DFT results

When Sn3(PO4)F3 (space group R3) is calculated with hybrid DFT (HSE06), the computed least direct gap is 5.05 eV, the computed band gap with spin-orbit coupling is 4.90 eV, the density is 4.17 g/cm³ and the energy above competing phases is -5 meV/atom. Experiment gives it an optical gap of 4.31 eV (at room temperature, by diffuse reflectance, on a powder) and a band gap of 4.31 eV (powder, 295 K, diffuse reflectance).
When LiTiO(AsO4) (space group Pnma) is calculated with hybrid DFT (HSE06), the computed least direct gap is 5.47 eV, the computed band gap with spin-orbit coupling is 5.34 eV, the density is 3.77 g/cm³ and the energy above competing phases is -7 meV/atom.
We ran r2SCAN+rVV10 on NaRhTe2 (space group P-3m1) and found that its computed least direct gap is 0.76 eV and its computed band gap with spin-orbit coupling is 0.23 eV.
We ran hybrid DFT (HSE06) on SrGa2(SeO3)4 (space group P-1) and found that its computed least direct gap is 5.72 eV and its computed band gap with spin-orbit coupling is 5.69 eV.
When hexagonal YGaO3 (space group P63cm) is calculated with r2SCANh, the computed least direct gap is 4.58 eV, the density is 5.62 g/cm³ and the energy above competing phases is 41 meV/atom.
We ran hybrid DFT (HSE06) on RbAgPS3 (space group P-1) and found that its computed least direct gap is 3.36 eV and its computed band gap with spin-orbit coupling is 3.24 eV.
We ran hybrid DFT (HSE06) on LaCdSbO (space group P4/nmm) and found that its computed least direct gap is 1.47 eV, its density is 7.00 g/cm³ and its energy above competing phases is -21 meV/atom.
We ran hybrid DFT (HSE06) on ilmenite TiSnO3 and found that its computed least direct gap is 2.35 eV.
We ran HSE06+D3 on In2SbAs (space group I-42d) and found that its computed least direct gap is 0.54 eV, its density is 5.86 g/cm³ and its energy above competing phases is 11 meV/atom. In experiments on InAs0.50Sb0.50 (alloy, zinc blende, F-43m), the band gap is 0.11 eV (film, 5 K, magneto-infrared transmission).
When CaHg(CO3)2 (space group R-3) is calculated with hybrid DFT (HSE06), the computed least direct gap is 4.63 eV and the computed band gap with spin-orbit coupling is 3.77 eV.
When Ti3SnO8 (space group Cmmm) is calculated with hybrid DFT (HSE06), the computed least direct gap is 3.42 eV and the density is 5.03 g/cm³.
We ran hybrid DFT (HSE06) on Rb4In2S5 (space group P-1) and found that its computed least direct gap is 3.15 eV.
We ran DFT (r2SCAN) on pseudowollastonite-type SrSiO3 and found that its computed least direct gap is 5.39 eV.
We ran hybrid DFT (HSE06) on In7Te10 (space group R32) and found that its computed least direct gap is 1.77 eV, its density is 5.31 g/cm³ and its energy above competing phases is -5 meV/atom.
When BaGa2SiS6 (space group P1) is calculated with r2SCANh, the computed least direct gap is 3.98 eV, the computed band gap with spin-orbit coupling is 3.85 eV, the density is 3.56 g/cm³ and the energy above competing phases is -12 meV/atom. In experiments on BaGa2SiS6 (trigonal, R3), the band gap is 3.75 eV and the density is 3.622 g/cm³ (calculated from lattice parameters, X-ray).
When CaMg2As2 (space group P-3m1) is calculated with hybrid DFT (HSE06), the computed least direct gap is 2.46 eV.
We ran r2SCAN+D4 on Ga2AlTe3 (space group C2/m) and found that its computed least direct gap is 1.64 eV.
We ran r2SCAN+rVV10 on MgSbF5 (space group C2/c) and found that its computed least direct gap is 4.94 eV.
We ran hybrid DFT (HSE06) on double perovskite Ca2InTaO6 and found that its computed least direct gap is 5.85 eV and its computed band gap with spin-orbit coupling is 5.62 eV.
We ran hybrid DFT (HSE06) on ZnSiAsP (space group I212121) and found that its computed least direct gap is 1.87 eV.
When stannite Cu2CdSiTe4 (space group I-42m) is calculated with hybrid DFT (HSE06), the computed least direct gap is 1.28 eV.
When LuMoO4 (space group C2/c) is calculated with hybrid DFT (HSE06), the computed least direct gap is 1.67 eV.
When Cu3Al3SiSe8 (space group P-4) is calculated with hybrid DFT (HSE06), the computed least direct gap is 2.60 eV, the density is 4.56 g/cm³ and the energy above competing phases is 12 meV/atom.
We ran hybrid DFT (HSE06) on Sr3Hf2O7 (space group Ccce) and found that its computed least direct gap is 5.73 eV.